DFT results

crystal & space group & system & functional & remark & result & experiment \\
\hline
BrF3PdRb2 & Amm2 & - & TPSS & - & calculated bandgap energy 1.64 eV & - \\
O6Ra2SeZn & Fm-3m & - & PET-MAD-S 1.6 (machine-learned potential) & doubtful: the cell is unstable against strain in DFT & longitudinal acoustic velocity (polycrystalline average) 5.146 km s⁻¹; polycrystalline transverse sound velocity 2.857 km s⁻¹; θ_D^el 402.1 K & - \\
C2Ti3V & P63/mmc & - & DFT-HSE06 & without LO-TO splitting & highest Γ-point phonon frequency 703 1/cm & - \\
CdSeTe2Zn2 & P2 & +2.4% axial strain in the [010] direction & DFT-PBEsol & - & strain energy 2.725 meV atom⁻¹; uniaxial stress (tension positive) 1.480 GPa & - \\
LaCN2Br & P21/m & on the lattice of LaCN2Cl & DFT-HSE06 & - & calculated E_g^dir 4.904 eV & - \\
MoNi & P4/mmm & - & DFT (LDA) & without LO-TO splitting & highest Γ-point phonon frequency 248 1/cm & - \\
L11 CuPt & R-3m & - & RPA@r2SCAN & - & formation enthalpy -0.19 eV per atom & - \\
InPd & P63/mmc & - & optB88-vdW & - & density of states N(E) averaged over approximately E_F ± 0.2 eV 0.352 states/eV per atom; mean carrier speed at the Fermi energy 9.166 10⁵ m/s & - \\
zinc-blende SZn & F-43m & - & DFT-r2SCAN & - & atomic volume 19.6 Å3/atom & volume 20.51 Å³/atom (diffraction) \\
HfZrGe2O8 & I-4 & - & DFT-PBEsol & - & atomic volume 10.3 Å3/atom & - \\
Br4InKRb2 & P2/m & - & DFT-HSE06 & - & calculated bandgap energy 3.93 eV & - \\
Zr3Au & P4/mmm & - & DFT (LDA) & - & atomic volume 20.2 Å3/atom & Zr3Au (Pm-3n): volume 20.64 Å³/atom (diffraction) \\